Calculated properties

formula; space group; case; method; remark; result; experiment
tetragonal intermetallic Tb2Ni2Sn; P4/mbm, No. 127; -; PBEsol; -; "unit-cell parameter a 7.214 angstrom; length of lattice vector c 3.614 angstrom; D_calc 9.783 g/cm3; mean distance to the closest neighbouring atom 2.667 angstrom; smallest interatomic separation 2.488 angstrom"; a = 7.326, c = 3.717 Å (single crystal, single-crystal X-ray diffraction)
monoclinic ordered Ta0.5Nb2.5Te4; Pm, No. 6; -; PBEsol; -; atomic volume 25.1 Å³ per atom; -
orthorhombic intermetallic YNiAl3; Pnma, No. 62; (001)-oriented surface, 5.3 Å thick film; r²SCAN; -; specific surface energy 1.77 J/m²; -
BaSr2SnO; P4/mmm; -; PBEsol; -; K0 46 GPa; -
VMo2NbSe8; P-6m2; As substituting for Se (site 4 of 4), 1 in 24; r²SCAN; -; maximum local spin moment 1.135 Bohr magnetons; -
monoclinic calcium palladium antimonide Ca2Pd6Sb; C2/m, No. 12; (100)-oriented surface, 9.5 Å thick film; HSE06; -; calculated energy gap 0.00 eV; -
tetragonal ordered Ta3W0.5Mo0.5; I4/mmm, No. 139; Mo_{W}^{×} defect, supercell size: 32 atoms, reference: pure elements; N12; doubtful: it includes the strain energy of another functional's geometry; formation enthalpy -0.20 eV; -
orthorhombic intermetallic LuHf2In5; Cmmm, No. 65; -; PET-OMAD-S (machine-learned potential); -; "VRH shear modulus G 34.98 GPa; E_Hill 92.04 GPa; ω_max(Γ) of the simulation cell 165.4 1/cm; mixing energy relative to Lu3In5 and Hf3In5 in the Cmmm structure 60.44 meV/atom; Poisson's ratio (Voigt–Reuss–Hill average) 0.316; longitudinal acoustic velocity (polycrystalline average) 3.530 km/s"; -
monoclinic intermetallic Ag5Al3; C2/m, No. 12; V_{Ag}^{×} defect (site 2 of 3), 24-atom supercell, Ag-rich conditions; PET-OMat-S (machine-learned potential); -; formation enthalpy 0.66 eV; -
PdNiAu2Sn6; P21/c; (010) surface, 6.4 Å film; HSE06; -; calculated energy gap 0.00 eV; -
trigonal zirconium titanium molybdenum nitride Zr2TiMo3N6; P312, No. 149; P_{N} defect, 1 out of 18; r²SCAN; doubtful: the cells may differ in a second way, such as a distortion that only some of them made, so their differences needn't come from the stated change; energy of substitution 2.13 eV; -
tetragonal Y2SiSe; P4/mmm, No. 123; V_{Y}^{×} defect (next to 2 Se and 4 Si), periodic cell with 32 atoms; HSE06; -; electronic DOS in a window of about ±0.4 eV centered on the Fermi energy 0.260 states/eV per atom; -
rhombohedral barium bismuth oxide BaBiO3; R3, No. 146; Se_{Bi} defect (site 2 of 2), 1 out of 8; HSE06; -; "mean distance between the dopant and its 6 nearest neighbours 2.313 angstrom; atomic volume change ΔΩ/Ω0 3.998 %"; -
SnTeS4; P2/m; sheet, 4 layers; LDA; -; calculated Eg^dir 1.041 eV; -
tetragonal lithium silver aluminum selenide LiAgAl2Se4; I-4, No. 82; -; PBEsol; -; "average high-frequency dielectric constant 6.114; direction-averaged n(0) 2.473; signed birefringence (nε − nω) -0.015"; -
tetragonal NiAlNO; P4/nmm, No. 129; -; PBEsol+DMFT; -; "largest persistent d-electron local moment in the paramagnet 0.198 Bohr magnetons; maximum equal-time d-shell moment 1.173 Bohr magnetons; quasiparticle mass enhancement factor m*/mb 1.406"; -
Rb2TeCl2Br4; I4/m; (101) surface, 18.3 Å film; PBEsol; -; E_vac − E_VBM 6.03 eV; -
triclinic RbSnSe2S; P-1, No. 2; -; r²SCAN; -; "calculated largest gap near EF 1.521 eV; calculated HOMO-LUMO gap 1.521 eV"; -
tetragonal intermetallic NiAl2; I4/mmm, No. 139; (100)-oriented surface, 8.0 Å thick film; LDA; -; work function φ 4.78 eV; -
Sb2TeSe2; C2/m; -; HSE06+D3(BJ); -; calculated energy gap 0.34 eV; -
triclinic strontium indium phosphide Sr8In2P; P-1, No. 2; V_{Sr}^{×} defect (8-fold site), periodic cell with 33 atoms; r²SCAN; -; maximum host-atom displacement Δr_max 0.681 angstrom; -
tetragonal Y2Ni4GeAs3; P-4m2, No. 115; -; HSE06; -; formation energy from the elements -0.90 eV atom⁻¹; -
CuAuBi2Te6; Cm; -; PBEsol; doubtful: the gap is so narrow that the bands may be crossed or inverted; calculated energy gap 0.12 eV; -
trigonal BiSb5Se3Te6; P3m1, No. 156; Se_{i}^{×} defect, supercell size: 45 atoms, reference: pure elements; MS-B86bl; doubtful: it includes the strain energy of another functional's geometry; formation enthalpy 1.14 eV; -